Simulation summary

ZrFeP [P-62m] by PBE → ΔHf -1.04 eV per atom
Mg5Hg [P2/m, #10] by PET-OMat-S (machine-learned potential) → ΔHf -0.07 eV per atom
EuCu8Si4 [I4/m, #87] by PBE+U → ΔHf -0.11 eV per atom
HfSn5O6 [P-6, #174] by LAK (remark: doubtful: it includes the strain energy of another functional's geometry) → ΔHf -1.48 eV per atom
cubic lead zirconate [Pm-3m, #221] by LDA (remark: doubtful: it includes the strain energy of another functional's geometry) → ΔHf -2.74 eV per atom
MnFeCoNi5 [Pmm2, #25] by BLYP (remark: doubtful: it includes the strain energy of another functional's geometry) → ΔHf -0.03 eV per atom
La4S5O [Cm, #8] by MACE-MPA-0+D3(BJ) (machine-learned potential) → ΔHf -2.52 eV per atom
γ-TiCu [P4/nmm] by PBEsol → ΔHf -0.14 eV per atom; vs expt.: formation enthalpy = -22.2 kJ/mol (powder, calorimetry)